Computed values

Task: estimate the r²SCAN result for Ta2RuSi2 (C2/m, no. 12).
Answer: lattice parameter a 8.574 Å, lattice parameter b 8.573 Å and c-axis length 4.065 Å

Q: What does HSE06 give for Y2IrPd3Ga4 (P-4m2)?
A: The average DOS within approximately ±0.4 eV of the Fermi level is 0.448 states/eV per atom.

Task: estimate the HSE06 result for a (110) film of Y4RuCu3 (~7 Å thick, outermost Cu replaced by Zn).
Answer: calculated E_gap 0.0 eV

Q: What does MS1 give for the (10-10) surface of Mg5Zn (R32) (9.2 Å film) (remark: doubtful: it includes the strain energy of another functional's geometry)?
A: The surface energy γ is 0.8 J/m².

Q: What does r²SCAN give for substitutional Ga on the In site (Ga_{In}) in MgInAlTe4 (I-4, no. 82) (1 out of 5)?
A: The lattice parameter a is 6.231 Å, the c-axis length is 12.25 Å, the ⟨d_NN⟩ (dopant site, 4-fold coordination) is 2.654 Å and the relative variation of the volume per atom is -0.947 %.

Q: What does PET-OMat-S (machine-learned potential) give for Lu4HfN4 (I4/m, no. 87)?
A: The formation energy from the elements is -1.7 eV per atom.

Q: What does r²SCAN give for Ga4NPAs2 (I-42m, no. 121)?
A: The formation energy from the elements is -0.4 eV per atom.

Task: estimate the r2SCAN+D3(BJ) result for a (001)-oriented surface of Hf2O (Pnnm, no. 58) (7.9 Å thick film).
Answer: surface energy γ 2.3 J/m²

Q: What does BEEF-vdW give for a (100)-oriented surface of Lu2Cu2In (P4/mbm, no. 127) (7.2 Å thick film) (remark: doubtful)?
A: The average DOS within approximately ±0.2 eV of the Fermi level is 0.824 states/eV per atom.

Q: What does HSE06 give for a neutral vacancy on the Rh sublattice (V_{Rh}) in Li2RhO2F (P-3m1, no. 164) (54-atom host supercell)?
A: The calculated maximum gap around the Fermi energy is 2.133 eV, the calculated ε(lowest unoccupied) − ε(highest occupied) is 1.026 eV, the net spin magnetisation per cell is 3 μB and the highest spin magnetic moment among all atomic sites is 0.262 μB.

Task: estimate the optPBE-vdW result for a (101)-oriented surface of WMo8 (I4/mmm, no. 139) (8.9 Å thick film).
Answer: electron work function 4.1 eV

Task: estimate the r²SCAN result for Lu2Ge2O7 (C2/m, no. 12).
Answer: average volume per atom 14 Å^3/atom
Measurements on Lu2Ge2O7 (P41212) find a volume of 12.57 Å³/atom (diffraction).

Q: What does HSEsol give for MnPdNi4 (P-1, no. 2)?
A: The calculated E_gap is 0.0 eV.

Task: estimate the HSE06 result for substitutional Fe on the Hf site (Fe_{Hf}) in HfO2 (P42/nmc, no. 137) (1 out of 16).
Answer: calculated maximum gap around the Fermi energy 2.136 eV, calculated ε(lowest unoccupied) − ε(highest occupied) 2.136 eV, net spin magnetisation per cell 4 μB and highest spin magnetic moment among all atomic sites 3.384 μB
When undoped HfO2 (phase not stated) is measured, the band gap is 5.6 eV.

Q: What does B3LYP give for a neutral Hg-on-Zn antisite defect (Hg_{Zn}) (site 1 of 5) in CdHgZn5Te7 (R3m, no. 160) (42-atom host supercell)?
A: The calculated maximum gap around the Fermi energy is 1.501 eV and the calculated ε(lowest unoccupied) − ε(highest occupied) is 1.501 eV.

Task: estimate the HSEsol result for substitutional Ti on the Sc site (Ti_{Sc}) in ScCuZrSe4 (Imma, no. 74) (1 out of 4).
Answer: calculated ε(lowest unoccupied) − ε(highest occupied) 0.000 eV

Task: estimate the vdW-DF2 result for pyrite-type IrO2.
Answer: average DOS within approximately ±0.4 eV of the Fermi level 0.625 states/eV per atom

Q: What does optB88-vdW give for Hf4CuSi (P4/mcc, no. 124)?
A: The average DOS within approximately ±0.4 eV of the Fermi level is 0.965 states/eV per atom.

Task: estimate the HSEsol result for a (010)-oriented surface of Ir6Zn5Ge (Cmmm, no. 65) (12.7 Å thick film).
Answer: calculated E_gap 0.0 eV

Task: estimate the r²SCAN result for AuSnSb (R3, no. 146).
Answer: average DOS within approximately ±0.4 eV of the Fermi level 0.416 states/eV per atom

Q: What does PET-OMat-S (machine-learned potential) give for substitutional Y on the W site (Y_{W}) in WAs2 (C2/m, no. 12) (1 out of 12)?
A: The energy of substitution is -1.3 eV.

Q: What does HISS give for Ni2PtF8 (C2/m) (remark: not the ground state)?
A: The calculated E_gap is 5.3 eV.

Task: estimate the PBEsol result for PtAgCu2 (R-3m).
Answer: average DOS within approximately ±0.2 eV of the Fermi level 0.347 states/eV per atom, Voigt–Reuss–Hill shear modulus 63.59 GPa, Young's modulus E in the Hill approximation 170.4 GPa, second-order elastic constant C11 297.8 GPa, second-order elastic constant C12 130.8 GPa and second-order elastic constant C13 117.2 GPa

Q: What does r²SCAN give for ordered PbSe0.625Te0.375 (R-3m, no. 166)?
A: The lattice parameter a is 4.463 Å and the c-axis length is 87.36 Å.